Computed values

PBEsol predicts that VSi$_{2}$C$_{2}$Sn (P3m1, no. 156) has a net magnetization of 0.32 Bohr magnetons per atom.

PBE predicts that InAl3P4 (R3m) (-0.75% biaxial strain in the (10-10) plane) has an average volume per atom of 21.9 A^3/atom.

PBEsol gives Ni$_{2}$FeO$_{4}$ (Fd$\bar{3}$m, no. 227) (remark: doubtful) an average volume per atom of 9.1 A^3/atom.

LDA gives K2TaNbO6 (R3m) a calculated electronic band gap of 2.18 eV. In experiments on KTa0.5Nb0.5O3 (alloy), the band gap is 3.6 eV.

SevenNet-l3i5 (machine-learned potential) gives γ-Si3N4 (Fd-3m) an average volume per atom of 8.4 A^3/atom. In experiments on Si3N4 (P63/m), the volume is 10.39 Å³/atom (150 K, diffraction).

PBE+D3(BJ) gives Bi2Te2Se (R-3m) (-4.5% biaxial strain in the (0001) plane) a lattice parameter a of 4.105 angstrom, a lattice constant c of 31.23 angstrom, a density ρ of 8.224 g/cm3, a mean nearest-neighbor separation of 3.022 angstrom, a minimum distance from Se to its nearest neighbors of 3.049 angstrom and a maximum distance from Se to its first-shell neighbors of 3.049 angstrom. Measurements on unstrained Bi2Te2Se (kawazulite, R-3m) find a density of 8.08 g/cm³ (calculated from X-ray cell). Measurements on unstrained Bi2Te2Se (tetradymite type, R-3m) find a = 4.28, c = 29.86 Å (hexagonal axes).

rigid-ion Morse (force field) predicts that ZnLi$_{6}$O$_{4}$ (P4$_{2}$/nmc, no. 137) (under biaxial strain of +1.5% in the (001) plane, other dimensions fixed) has a frequency of the lowest Γ-point optical mode (negative values denote imaginary frequencies) of 149.3 1/cm.

r2SCAN+rVV10 gives Mo$_{2}$WNbSe$_{8}$ (P$\bar{6}$m2, no. 187) (uniaxial strain ∥ [1$\bar{1}$00]: -0.75%) an average volume per atom of 21.0 A^3/atom.

PBE predicts that Cd$_{3}$MgSe$_{4}$ (Amm2, no. 38) has an electron effective mass m* of 0.09 m_0.

PBE gives PrAlO2S (P4/mmm) an average volume per atom of 13.9 A^3/atom.

rev-vdW-DF2 gives FeNbTe4 (Pm) (+3% biaxial strain in the (001) plane) a lattice parameter a of 6.425 angstrom, a b of 3.747 angstrom, a lattice constant c of 12.62 angstrom, a density ρ of 7.220 g/cm3, a mean nearest-neighbor separation of 2.665 angstrom and a minimum distance from Fe to its nearest neighbors of 2.493 angstrom.

RPBE gives Pd3NiGe4 (Pm) an average volume per atom of 16.3 A^3/atom.